Calculations on tetragonal intermetallic ScTaPd₆ [P4/mmm] (+1.5% uniaxial strain along [001]) with PBEsol yield an a of 3.905 Å, a lattice constant c of 7.981 Å, a volumetric mass density of 11.80 g/cm^3, an average nearest-neighbor distance of 2.753 Å, a shortest bond length from Sc to its first coordination sphere of 2.761 Å and a longest Sc bond length in the first coordination shell of 2.834 Å.
Calculations on Cu2CoSnSe4 [C2] with PBE yield an a of 8.056 Å, a unit-cell parameter b of 11.41 Å, a lattice constant c of 5.689 Å, a volumetric mass density of 5.559 g/cm^3, an average nearest-neighbor distance of 2.429 Å and an angle β between the conventional lattice vectors a and c of 134.9 °. As measured, Cu2CoSnSe4 (tetragonal, I-42m) has a density of 5.66 g/cm³ (X-ray density).
Calculations on monoclinic Ge₅Sn [P2/m] (-1.2% biaxial strain in the (001) plane) with PBEsol yield an a of 7.066 Å, a unit-cell parameter b of 4.074 Å, a lattice constant c of 10.15 Å, a volumetric mass density of 5.475 g/cm^3, an average nearest-neighbor distance of 2.480 Å and a shortest bond length from Ge to its first coordination sphere of 2.447 Å.
With PBEsol, we obtain for SrHfO3 [Pnma] an a of 5.766 Å, a unit-cell parameter b of 8.114 Å, a lattice constant c of 5.735 Å, a volumetric mass density of 7.775 g/cm^3, an average nearest-neighbor distance of 2.159 Å and a minimum Hf–neighbor distance d_min of 2.070 Å. In the lab, it shows a = 4.069 Å (perovskite, pseudocubic cell, on the paper's own axes) and a density of 7.6 g/cm³ (orthorhombic perovskite).
With PBEsol, we obtain for monoclinic intermetallic Ni₃Al₄ [C2/m] an a of 8.648 Å, a unit-cell parameter b of 3.277 Å, a lattice constant c of 6.125 Å, a volumetric mass density of 5.455 g/cm^3, an average nearest-neighbor distance of 2.442 Å and an angle β between the conventional lattice vectors a and c of 95.12 °.
With PBE, we obtain for Mn3Fe3GaBi [P-6m2] (-1% uniaxial strain along [0001]) an a of 5.448 Å, a lattice constant c of 4.196 Å, a volumetric mass density of 9.409 g/cm^3, an average nearest-neighbor distance of 2.531 Å, a shortest bond length from Ga to its first coordination sphere of 2.686 Å and a longest Ga bond length in the first coordination shell of 2.730 Å.
With PBE, we obtain for monoclinic indium gallium aluminum nitride InGaAl₄N₆ [Cm] (-3% biaxial strain in the (010) plane) an a of 11.48 Å, a unit-cell parameter b of 3.278 Å, a lattice constant c of 7.385 Å, a volumetric mass density of 4.652 g/cm^3, an average nearest-neighbor distance of 1.899 Å and a shortest bond length from In to its first coordination sphere of 2.070 Å.
With PBE, we obtain for orthorhombic zirconium titanium oxide ZrTi₂O [Cmmm] an a of 4.931 Å, a unit-cell parameter b of 8.114 Å, a lattice constant c of 6.069 Å, a volumetric mass density of 5.552 g/cm^3, an average nearest-neighbor distance of 2.245 Å and a shortest bond length from Ti to its first coordination sphere of 2.092 Å. In experiments on ZrTi2O (Cmmm), a = 4.838, b = 8.147, c = 6.107 Å (diffraction, on the paper's own axes).
With PBEsol, we obtain for Lu2CoRu5B4 [Cmmm] an a of 5.435 Å, a unit-cell parameter b of 9.143 Å, a lattice constant c of 5.952 Å, a volumetric mass density of 10.75 g/cm^3, an average nearest-neighbor distance of 2.267 Å and a shortest bond length from Co to its first coordination sphere of 2.099 Å.
With PBEsol, we obtain for cubic intermetallic NaSn₃ [Pm3̄m] an a of 4.678 Å, a volumetric mass density of 6.151 g/cm^3, an average nearest-neighbor distance of 3.308 Å, a shortest bond length from Na to its first coordination sphere of 3.308 Å and a longest Na bond length in the first coordination shell of 3.308 Å.
Calculations on orthorhombic lanthanum iron boride LaFe₂B₂ [Fddd] with PBE yield an a of 5.972 Å, a unit-cell parameter b of 8.809 Å and a lattice constant c of 9.967 Å.
Calculations on hexagonal GaBN₂ [P6̄2m] (at 1 GPa) with r2SCAN+rVV10 yield an a of 4.923 Å, a lattice constant c of 6.266 Å, a volumetric mass density of 4.112 g/cm^3, an average nearest-neighbor distance of 1.558 Å, a shortest bond length from Ga to its first coordination sphere of 1.771 Å and a longest Ga bond length in the first coordination shell of 1.911 Å.
Calculations on orthorhombic ordered Sn₀.₅Si₀.₅O₂ [Cmmm] (+1% uniaxial strain along [100]) with PBE yield an a of 6.391 Å, a unit-cell parameter b of 6.510 Å, a lattice constant c of 2.965 Å, a volumetric mass density of 5.674 g/cm^3, an average nearest-neighbor distance of 1.861 Å and a shortest bond length from Si to its first coordination sphere of 1.793 Å.
With PBE, we obtain for hexagonal hafnium carbide (HfC) [P6₃/mmc] an a of 3.263 Å, a lattice constant c of 5.758 Å, a volumetric mass density of 11.92 g/cm^3 and an average nearest-neighbor distance of 2.371 Å. Measurements on HfC (rocksalt, Fm-3m) find a density of 12.3 g/cm³ (298 K).
With PBE, we obtain for trigonal In₂Ag₄Cl₅Br [P3m1] an a of 4.370 Å, a lattice constant c of 23.54 Å, a volumetric mass density of 3.917 g/cm^3, an average nearest-neighbor distance of 2.723 Å, a shortest bond length from Ag to its first coordination sphere of 2.603 Å and a longest Ag bond length in the first coordination shell of 2.709 Å.
Calculations on tetragonal intermetallic CoPtNi₂Al₄ [I4/mmm] (-1% biaxial strain in the (001) plane) with PBE yield an a of 5.875 Å, a lattice constant c of 5.896 Å, a volumetric mass density of 7.824 g/cm^3, an average nearest-neighbor distance of 2.547 Å, a shortest bond length from Co to its first coordination sphere of 2.547 Å and a longest Co bond length in the first coordination shell of 2.547 Å.
Calculations on trigonal Ta₂Nb₂CN₃ [P3m1] with PBE yield an a of 3.004 Å, a lattice constant c of 11.09 Å, a volumetric mass density of 11.53 g/cm^3 and an average nearest-neighbor distance of 2.201 Å.
Calculations on tetragonal PbSn₄S₂Te₃ [I4mm] with r²SCAN yield an a of 4.396 Å, a lattice constant c of 31.62 Å, a volumetric mass density of 6.136 g/cm^3 and an average nearest-neighbor distance of 2.876 Å.
With PBE, we obtain for tetragonal intermetallic Ni₄MnCu₃ [I4/mmm] (+1.5% biaxial strain in the (001) plane) an a of 5.204 Å, a lattice constant c of 6.861 Å, a volumetric mass density of 8.585 g/cm^3, an average nearest-neighbor distance of 2.515 Å, a shortest bond length from Mn to its first coordination sphere of 2.515 Å and a longest Mn bond length in the first coordination shell of 2.602 Å.
Calculations on rhombohedral bismuth aluminum sulfide BiAlS₃ [R3c] (at 0.5 GPa) with PBEsol yield an a of 6.608 Å, a lattice constant c of 16.48 Å, a volumetric mass density of 5.311 g/cm^3, an average nearest-neighbor distance of 2.455 Å, a shortest bond length from Al to its first coordination sphere of 2.381 Å and a longest Al bond length in the first coordination shell of 2.480 Å.
With PBEsol, we obtain for trigonal Mg₄As₂S [P3m1] an a of 4.376 Å, a lattice constant c of 11.31 Å, a volumetric mass density of 2.471 g/cm^3 and an average nearest-neighbor distance of 2.464 Å.
Calculations on orthorhombic niobium molybdenum nitride NbMoN₂ [Imm2] with r²SCAN yield an a of 2.915 Å, a unit-cell parameter b of 11.41 Å, a lattice constant c of 5.035 Å, a volumetric mass density of 8.599 g/cm^3, an average nearest-neighbor distance of 2.200 Å and a shortest bond length from Mo to its first coordination sphere of 2.201 Å.
With PBEsol, we obtain for delafossite CuAlO2 [R-3m] (-0.8% biaxial strain in the (0001) plane) an a of 2.828 Å, a lattice constant c of 16.97 Å, a volumetric mass density of 5.193 g/cm^3, an average nearest-neighbor distance of 1.867 Å, a shortest bond length from Al to its first coordination sphere of 1.900 Å and a longest Al bond length in the first coordination shell of 1.900 Å. Experiment gives unstrained CuAlO2 (R-3m) a = 2.863, c = 16.979 Å (diffraction). Experiment gives unstrained CuAlO2 (rhombohedral, R-3m) a density of 5.104 g/cm³ (X-ray).
Calculations on tetragonal aluminum vanadium selenide AlVSe₄ [I4̄] (+1.2% biaxial strain in the (001) plane) with PBEsol yield an a of 5.519 Å, a lattice constant c of 10.04 Å, a volumetric mass density of 4.277 g/cm^3, an average nearest-neighbor distance of 2.303 Å, a shortest bond length from Se to its first coordination sphere of 2.282 Å and a longest Se bond length in the first coordination shell of 2.412 Å.